DFT results

| Formula | Symmetry | Case | Theory | Remark | Result | observed |
|---|---|---|---|---|---|---|
| BaFe2PSb | I4mm | - | PBE | doubtful: it includes the strain energy of another functional's geometry | formation energy -0.45 eV/atom | - |
| HfSiCSn | P3m1 | - | MS2 | - | density of states within about 0.2 eV of the Fermi level 0.564 states/eV per atom; mean Fermi velocity 2.863 10⁵ m/s | - |
| Li2BiVO6 | P4/m | on the lattice of Li2BiNbO6 | PBEsol | doubtful | density of states within about 0.2 eV of the Fermi level 0.206 states/eV per atom | - |
| In2GeSiO7 | Cm | - | revTPSS | - | computed smallest direct gap 2.668 eV | - |
| CuZnS$_{2}$ | C2/m | - | WC | - | formation energy -0.34 eV/atom | - |
| SiP | - | two-dimensional crystal, cell parameters taken from GeP | HSE06@PBE | - | ionization energy 6.13 eV | - |
| TiTa | Cmmm | - | PET-MAD-S 1.6 (machine-learned potential) | doubtful: it relaxed to a cell whose proportions differ from the given one's by over 8% | volume 17.6 Å³/atom | - |
| Co | Fm$\bar{3}$m | - | PBEsol | - | volume 10.4 Å³/atom | volume 11.13 Å³/atom (diffraction) |
| 2H-SiC | - | (10$\bar{1}$0) biaxial strain, ε = +2.4% | MS2 | without LO-TO splitting | highest zone-center phonon frequency 802 cm-1 | unstrained SiC (3C (zinc blende), F-43m): highest zone-centre phonon 797.5 cm⁻¹ (292 K, FTIR reflectance) |
| Cd$_{2}$Zn$_{2}$S$_{3}$Se | P3m1 | - | Stillinger-Weber (force field) | - | shear modulus (Hill average) 34.82 GPa; Young's modulus (Hill average) 90.71 GPa; elastic constant C11 128.3 GPa; elastic constant C12 51.98 GPa; elastic constant C13 49.76 GPa; elastic constant C33 129.9 GPa | - |
| K$_{2}$SnCl$_{6}$ | Fm$\bar{3}$m | under uniaxial strain of -1.2% in the [110] direction | r2SCAN | - | mean electron effective mass 0.40 m_e | - |
| ordered Hf$_{0.25}$Zr$_{0.75}$N | P$\bar{6}$m2 | (0001) biaxial strain, ε = -0.75% | PBEsol | - | lattice constant a 3.130 Å; lattice constant c 10.89 Å; density 9.130 g/cm³; mean distance to the nearest neighbour 2.257 Å; shortest distance from Hf to its first shell of neighbours 2.245 Å; longest distance from Hf to its first shell of neighbours 2.245 Å | - |
| alpha-Al | - | starting from cubic close packing | r2SCAN | - | computed band gap 0.00 eV | band gap 0 eV (a metal, no gap) |
| alpha-NaOH | - | initial symmetry P21/m | PBE | - | volume 11.3 Å³/atom | NaOH (P21/m): volume 10.98 Å³/atom (diffraction) |
| Co3Sn3Si | Cm | - | PET-OMat-S (machine-learned potential) | without LO-TO splitting | highest zone-center phonon frequency 345 cm-1 | - |
| BC8 C | - | (110) biaxial strain, ε = -2.4% | r2SCAN | - | volume 5.3 Å³/atom | unstrained C (Fd-3m): volume 5.67 Å³/atom (323 K, diffraction) |
| YZrTaV | Pmm2 | - | PBE | - | volume 21.1 Å³/atom | - |
| In4GaAlP6 | Cm | -1.5% uniaxial strain along [100] | rVV10 | - | mean electron effective mass 0.09 m_e | - |
| LaSn2TaO6 | C2/m | - | MACE-MPA-0 (machine-learned potential) | without LO-TO splitting | highest zone-center phonon frequency 739 cm-1 | - |
| H4 K4 Ni1 Pt1 | No. 123 | -3% uniaxial strain parallel to [110] | PBEsol | - | volume 19.0 Å³/atom | - |
| ordered PtGe$_{0.5}$Si$_{0.5}$ | P2$_{1}$/c | - | WC | - | formation energy -0.58 eV/atom | - |
| rock-salt CsBr | Fm-3m | -4.5% biaxial strain in the (001) plane, other dimensions held | PBE | - | lowest optical phonon at the zone centre (negative if imaginary) 58.48 cm⁻¹ | - |
| CdZn$_{5}$S$_{3}$Se$_{3}$ | P3m1 | - | GLLB-SC | - | hole mass (harmonic mean over directions) 0.389 m_e | - |
| Hf2Y | R-3m | - | PBEsol | - | formation energy 0.12 eV/atom | - |
| NbVO4 | I41md | - | PBEsol | - | volume 10.8 Å³/atom | - |
| cubic perovskite RbZnF$_{3}$ | - | +0.75% shear deformation between [110] and [001] | BLYP | - | energy relative to the unstrained cell 0.097 meV/atom; shear stress 0.276 GPa | - |
| trigonal ZrWHfC3 | P3m1 | using the ZrWTaC3 cell parameters | PBE | - | computed band gap 0.00 eV | - |
| ordered AlAs$_{0.5}$Sb$_{0.5}$ | P$\bar{4}$m2 | - | PBE | - | lowest optical phonon at the zone centre (negative if imaginary) 78.91 cm⁻¹ | - |
| CdZn3S4 | Cm | at 12 GPa | r2SCAN | - | computed smallest direct gap 2.570 eV | Cd0.25Zn0.75S (alloy, P63mc): band gap 3.2 eV (film, optical absorption) |
| Au2O | Pn-3m | - | PBEsol | - | shear modulus (Hill average) 2.42 GPa; Young's modulus (Hill average) 7.20 GPa; elastic constant C11 123.2 GPa; elastic constant C12 116.9 GPa; elastic constant C44 2.02 GPa; Poisson's ratio (Hill average) 0.490 | - |
| Th$_{2}$Pd | I4/mcm | cell parameters taken from Th$_{2}$Cu | PET-OMat-S (machine-learned potential) | - | lowest optical phonon at the zone centre (negative if imaginary) 52.25 cm⁻¹ | - |
| LiMgGa$_{2}$ | P2/m | - | MACE-MPA-0 (machine-learned potential) | without LO-TO splitting | highest zone-center phonon frequency 322 cm-1 | - |